AuLa3N3 [#123] / PBEsol / heat of formation: -1.24 eV atom⁻¹
strontium manganese iodide Sr$_2$MnI$_6$ [P-31m] / r2SCAN / maximum local spin moment: 4.493 μB
Nb-Ga compound NbGa [Cmcm] / vdW-DF3-opt2 / DOS near E$_F$ (about ±0.2 eV): 0.272 states/eV per atom / Fermi velocity averaged over the Fermi surface: 4.155 10⁵ m/s
La-Ag-Mg compound La$_2$AgMg [Amm2] / PBEsol+SOC (remark: doubtful) / DOS near E$_F$ (about ±0.2 eV): 0.938 states/eV per atom
CsAgAsCl$_6$ [C2], -0.5% axial strain in the [001] direction / HSE06 / calculated band gap: 0.00 eV
cerium copper germanide CeCuGe [P6$_3$/mmc], +0.8% (0001) biaxial strain / PBEsol / magnetic moment per atom: 0.31 μ_B/atom [observed: unstrained CeCuGe (P63/mmc): saturation moment per atom = 0.4 μB (powder, 4.2 K, magnetization to 35 T extrapolated to zero field)]
In2AlGaSe6 [P1], at 2 GPa / r2SCAN / average volume per atom: 26.1 A^3/atom
Al3GaS4Se2 [Cm] / LDA / calculated band gap: 2.32 eV
Zr-W-Ta compound Zr$_2$WTa$_3$ [R-3m] / HSE06 (remark: without LO-TO splitting) / maximum zone-center phonon frequency (no LO-TO splitting): 223 cm⁻¹
palladium telluride Pd$_3$Te$_2$ [R32] / revTPSS / DOS near E$_F$ (about ±0.2 eV): 0.322 states/eV per atom
CaMgO2 [Pmmn] / PBEsol / static dielectric constant: 24.2
monoclinic aluminum orthoniobate / PBEsol / average volume per atom: 11.7 A^3/atom